Task: estimate the DFT-HSE06 result for Ca2Pd6Si (0001) (space group #166) (5.0 Å thick).
Answer: calculated bandgap energy 0.00 eV

Task: estimate the DFT-HSE06 result for InGaAsSb (010) (space group #8) (6.5 Å thick).
Answer: calculated bandgap energy 0.74 eV

Q: What does optB88-vdW give for Mo2W2Cr9 (space group #160)?
A: The calculated bandgap energy is 0.00 eV.

Q: What does DFT-r2SCAN give for the (001) surface of In3SnBi (space group C2/m) (10.6 Å film)?
A: The calculated bandgap energy is 0.00 eV.

Task: estimate the DFT-r2SCAN result for Zr5MnSb2 (space group #140).
Answer: calculated bandgap energy 0.00 eV

Q: What does DFT-HSE06 give for BaNiF4 (space group #36)?
A: The calculated bandgap energy is 5.54 eV.

Q: What does DFT-r2SCAN give for Au3Cu (110) (space group #47) (8.1 Å thick)?
A: The calculated bandgap energy is 0.00 eV.
In the lab, bulk Au3Cu (ordered L1_2, Pm-3m) shows a band gap of 0 eV (metallic, no gap).

Task: estimate the vdW-DF-cx result for RhAs2 (001) (space group #14) (5.6 Å thick).
Answer: calculated bandgap energy 0.00 eV
Experimentally, bulk RhAs2 (P21/c) has an optical gap of 1.15 eV (300 K, direct).

Task: estimate the DFT-HSE06 result for FeCo2 (10-10) (space group #164) (10.2 Å thick).
Answer: calculated bandgap energy 0.00 eV

Q: What does TM give for Ca4IrRh2PtSi4 (space group #6)?
A: The calculated bandgap energy is 0.00 eV.

Q: What does evGW0@r2SCAN give for a freestanding sheet of Bi2Te3 (space group #160) (1-layer)?
A: The calculated bandgap energy is 1.59 eV.
Experimentally, Bi2Te3 (R-3m) has a band gap of 0.5 eV (film, 1 layer, In situ ARPES).

Q: What does HISS give for Nb8Ni3Pt (space group #107)?
A: The calculated bandgap energy is 0.00 eV.

Q: What does DFT-PBEsol give for CdPtSi (space group Pnma)?
A: The calculated bandgap energy is 0.00 eV.

Q: What does DFT-HSE06 give for ScAu8Ga2 (001) (space group #12) (13.0 Å thick)?
A: The calculated bandgap energy is 0.00 eV.

Q: What does HSE12s+SOC give for Nb (001) (space group #66) (21.6 Å thick)?
A: The calculated bandgap energy is 0.00 eV.
Experimentally, bulk Nb (Im-3m) has a band gap of 0 eV (a metal, no gap).

Task: estimate the DFT-r2SCAN result for a sheet of RhMn3Te8 (space group R-3m) (1 layer).
Answer: calculated bandgap energy 0.00 eV

Q: What does DFT-PBEsol give for Hf2Nb2CN3 (110) (space group #10) (8.0 Å thick)?
A: The calculated bandgap energy is 0.00 eV.

Task: estimate the DFT-HSE06 result for Sc3PTe (010) (space group #11) (7.8 Å thick).
Answer: calculated bandgap energy 0.00 eV

Q: What does HSEsol give for ThZn4 (100) (space group #139) (8.4 Å thick)?
A: The calculated bandgap energy is 0.00 eV.

Q: What does DFT-r2SCAN give for Mg4TeSeS10 (space group #2)?
A: The calculated bandgap energy is 0.00 eV.

Task: estimate the HLE16 result for Ba2Ag2S2Se (001) (space group #12) (17.8 Å thick).
Answer: calculated bandgap energy 2.53 eV

Task: estimate the SCAN result for B2 PtAl.
Answer: calculated bandgap energy 0.00 eV
In the lab, PtAl (cubic chiral B20 (FeSi type), P213) shows a band gap of 0 eV (metallic, no gap).

Q: What does DFT-HSE06 give for In4GaPSb4 (010) (space group #8) (4.5 Å thick)?
A: The calculated bandgap energy is 1.74 eV.

Q: What does DFT-HSE06 give for a (101) film of CrAl4 (about 12 Å thick ({215} on the underlying tetragonal axes), with Au for the outermost Al)?
A: The calculated bandgap energy is 0.00 eV.

Task: estimate the DFT-PBEsol result for Mg3Zr4 (0001) (space group #176) (7.5 Å thick).
Answer: calculated bandgap energy 0.00 eV

Q: What does HISS give for Ni4Au2CuAg2 (space group C2/m)?
A: The calculated bandgap energy is 0.00 eV.

Task: estimate the DFT-HSE06 result for Hf3ZnO (space group #63).
Answer: calculated bandgap energy 0.00 eV

Task: estimate the LDA+SOC result for Hf2Cu2GeSiBiSb (space group I212121).
Answer: calculated bandgap energy 0.00 eV

Task: estimate the sX-LDA result for Mg3La (0001) (space group #194) (7.9 Å thick).
Answer: calculated bandgap energy 0.00 eV
As measured, bulk Mg3La (Fm-3m) has a band gap of 0 eV (a metal, no gap).

Task: estimate the DFT (LDA) result for Ba3Sr3BiSb2Cl3 (space group #8).
Answer: calculated bandgap energy 0.88 eV

Q: What does HSE12s give for Y6PdBi2 (10-10) (space group #189) (14.5 Å thick)?
A: The calculated bandgap energy is 0.00 eV.

Q: What does DFT-PBEsol give for Ca4Mg3 (10-10) (space group #148) (8.6 Å thick)?
A: The calculated bandgap energy is 0.00 eV.